MEAM (force field) run on tetragonal Zr₈Cu (I4/mmm) finished: V/N = 21.9 Å^3/atom
SevenNet-0+D3(BJ) (machine-learned potential) run on SrMgGe (Pnma) finished: V/N = 25.1 Å^3/atom
r2SCAN+D3(BJ) run on orthorhombic MgPd₆Zn₅ (Cmmm) finished: V/N = 13.9 Å^3/atom
HISS run on triclinic Ir₄Rh₆NiPt₃ (P1) finished: V/N = 13.7 Å^3/atom
PBEsol run on tetragonal Fe₄Pt₄Ni (I4/mmm) finished: V/N = 13.1 Å^3/atom
r2SCAN run on Pb5SSe2Te2 (C2/m) finished: V/N = 30.9 Å^3/atom
HSE06 run on triclinic Zr₂NbVN₄ (P1) finished: V/N = 10.9 Å^3/atom
r2SCAN run on tetragonal TaNi₂Al₅ (I4/mmm) finished: V/N = 13.7 Å^3/atom
r2SCAN run on tetragonal SrZn₂P₂ (I4/mmm) finished: V/N = 20.0 Å^3/atom
rVV10 run on NiCuS4 (C2/c) finished: V/N = 18.3 Å^3/atom
rev-vdW-DF2 run on NiSe6F2 (C2/m) finished: V/N = 21.5 Å^3/atom
vdW-DF-cx run on monoclinic ordered Ba₀.₅Ca₁.₅PdO₃ (C2) finished: V/N = 14.3 Å^3/atom
HSE06 run on triclinic ordered AgAl₀.₇₅Ga₀.₂₅Te₂ (P1) finished: V/N = 30.5 Å^3/atom
PET-MAD-S 1.6 (machine-learned potential) run on orthorhombic YZn₄Ga₂ (Cmmm) finished: V/N = 16.8 Å^3/atom
SevenNet-0 (machine-learned potential) run on orthorhombic Ca₃Sn₅ (Cmcm) finished: V/N = 28.5 Å^3/atom
HSE06 run on Pb2MgGeSe4 (Pmm2) finished: V/N = 25.5 Å^3/atom
r2SCAN run on SnSi2Se6 (C2/c) finished: V/N = 28.1 Å^3/atom
MACE-MPA-0 (machine-learned potential) run on monoclinic trivanadium tetrasulfide (V₃S₄) (C2/m) finished: V/N = 15.3 Å^3/atom [lab value: volume 15.62 Å³/atom (diffraction)]
PBEsol run on rhombohedral GeCr₂VSe₆ (R3) finished: V/N = 19.9 Å^3/atom
optB88-vdW run on orthorhombic Au₃SnSb₂ (Fmmm) finished: V/N = 24.5 Å^3/atom
PBEsol run on hexagonal TiNb₂N₃ (P-6m2) finished: V/N = 10.3 Å^3/atom
r2SCAN run on monoclinic ordered ZnS₀.₂₅Se₀.₇₅ (Cm) finished: V/N = 21.9 Å^3/atom
PET-MAD-S 1.6 (machine-learned potential) run on tetragonal La₃AuGa₂ (P4/mmm) finished: V/N = 26.7 Å^3/atom
HSE06 run on Pb4SnS5 (C2/m) finished: V/N = 26.2 Å^3/atom
MACE-MPA-0 (machine-learned potential) run on Ag5Au3 (Pmm2) finished: V/N = 18.0 Å^3/atom
PET-OMAD-S (machine-learned potential) run on triclinic In₂SbAsS₆Se₂ (P1) finished: V/N = 27.0 Å^3/atom
PET-OMat-S (machine-learned potential) run on trigonal Hf₂C (P-3m1) finished: V/N = 16.6 Å^3/atom
HSE06 run on cubic hafnium monosilicide (HfSi) (Fm-3m) finished: V/N = 18.9 Å^3/atom [lab value: HfSi (Pnma): volume 16.97 Å³/atom (diffraction)]
HSE06 run on orthorhombic zinc metatitanate (ZnTiO₃) (Cmc2₁) finished: V/N = 10.5 Å^3/atom
mBEEF run on scheelite-type strontium tungstate finished: V/N = 15.2 Å^3/atom
r2SCAN run on monoclinic lanthanum aluminate (LaAlO₃) (C2/c) finished: V/N = 14.4 Å^3/atom [lab value: LaAlO3 (Pm-3m): volume 11.11 Å³/atom (diffraction)]
PET-OMat-S (machine-learned potential) run on orthorhombic CaNiIn₄ (Cmcm) finished: V/N = 23.1 Å^3/atom [lab value: volume 22.13 Å³/atom (diffraction)]